Simulation summary

1. Fr2Cu3NiF10 [P-1, triclinic]: r²SCAN+U magnitude of the spin contribution to the copper magnetic moment in the presence of SOC 0.75 μB, magnitude of the spin contribution to the nickel magnetic moment in the presence of SOC 1.72 μB, net spin magnetisation including spin-orbit coupling 0.99 μB per formula unit
2. ordered Hf0.2Zr0.8Ru [P4/mmm, tetragonal]: r2SCAN (remark: metallic, and in good metals electrons carry most of the heat) Pugh's ratio B/G 2.12, longitudinal acoustic velocity 5.62 km s⁻¹, S-wave velocity V_S 3.02 km s⁻¹, average acoustic velocity 3.37 km s⁻¹, Debye temperature 389 K, glass limit of κ_lat 0.97 W/(m K)
3. Sr2Mg15Al2 [R-3m, rhombohedral]: r2SCAN elastic constant C11 74.0 GPa, elastic constant C12 20.1 GPa, elastic constant C13 13.1 GPa, elastic constant C33 87.0 GPa, elastic constant C44 29.4 GPa, elastic constant C14 0.1 GPa
4. Ca2YAu6 [C2/m, monoclinic]: r2SCAN calcium 3d density of states at the Fermi energy per eV per calcium atom 0.31, yttrium 4d density of states at the Fermi energy per eV per yttrium atom 0.61, gold 5d density of states at the Fermi energy per eV per gold atom 0.040
5. C15 CsBi2: r²SCAN+rVV10 (remark: metallic, and in good metals electrons carry most of the heat) Pugh's ratio B/G 2.71, longitudinal acoustic velocity 2.46 km s⁻¹, S-wave velocity V_S 1.22 km s⁻¹, average acoustic velocity 1.37 km s⁻¹, Debye temperature 122 K, glass limit of κ_lat 0.24 W/(m K) [measured: Debye temperature = 123 K (single crystal, calorimetric, low-temperature specific heat)]
6. K3Ce3GeS8 [R-3m, rhombohedral]: r²SCAN+rVV10 cerium 5d density of states at the Fermi energy per eV per cerium atom 0.008, cerium 4f density of states at the Fermi energy per eV per cerium atom 4.56, germanium 4s density of states at the Fermi energy per eV per germanium atom 0.007, germanium 4p density of states at the Fermi energy per eV per germanium atom 0.002, sulfur 3p density of states at the Fermi energy per eV per sulfur atom 0.006
7. BaMgSiS4 [P21/m, monoclinic]: r2SCAN elastic constant C46 0.5 GPa
8. Rb3Tl3CoBr8 [R-3m, rhombohedral]: r²SCAN+U+rVV10 electron density-of-states effective mass 6.0 m0, effective DOS N_c (T = 300 K) 3.7e+20 per cm³, spacing of the two lowest conduction bands in the spin channel of the CBM 0.31 eV, separation between the spin-up and spin-down conduction band minima 1.05 eV, effective mass of a hole (m*_h) 1.8 m0, m*_DOS,h 2.5 m0